Simulation summary

compound	space group	case	method	calculated band gap [eV]	experimental value
monoclinic InGa2AlP4	Pm, No. 6	-	revPBE	1.4	-
monoclinic Bi2Sb2Se3Te3	C2/m, No. 12	free-standing 2D crystal, 1L nanosheet	HSE06	1.1	-
orthorhombic SnGeO4(100) surface	Cmmm, No. 65	9.7-Å-thick slab	HSE06@PBE	2.1	-
Mg3ZnO4	P4/mmm	(110) surface, 6.3 Å film	r2SCAN	2.9	-
β-InSe	P63/mmc, No. 194	free-standing 2D crystal, 2-layer	LDA	1.0	bulk InSe (P63/mmc): band gap = 1.27 eV (300 K, optical absorption)
monoclinic HfTiO4	P2/c, No. 13	-	HSE06	4.5	HfTiO4 (orthorhombic, Pbcn): optical gap = 3.42 eV (film, as deposited, indirect allowed transition, XPS Hf:Ti 0.48:0.52, optical absorption)
YPtSb	F-43m	(110) surface, 13.8 Å film	LAK	0.0	bulk YPtSb (F-43m): band gap = 0.16 eV (high-temperature resistivity)
trigonal MgZnTe2	P3m1, No. 156	-	PBE0@PBE	2.7	-
monoclinic YGaAlN3(100) surface	P21, No. 4	5.1-Å-thick slab	PBE	1.5	-
GeO2	-	thin (101)-oriented layer, ≈7-Å-thick layer	PBE0@PBE	3.5	-
tetragonal Cu2GaBS4(100) surface	I-4, No. 82	5.1-Å-thick slab	PBE+D3(BJ)	0.9	-
tetragonal GaAl4P5	I-4, No. 82	-	PBEsol	1.5	-
orthorhombic tridymite (SiO2)	C2221, No. 20	(110) face, 13.2-Å-thick slab	HSE06@PBE	3.5	bulk SiO2 (phase not stated): band gap = 9.0 eV (indirect)
tetragonal Ag6InGa	P4/mmm, No. 123	-	rSCAN	0.0	-
orthorhombic Y3NbO7	Cmcm, No. 63	-	PBEsol0	5.0	-
orthorhombic GeSiO4(110) surface	C2221, No. 20	15.2-Å-thick slab	HSE06@PBE	6.0	-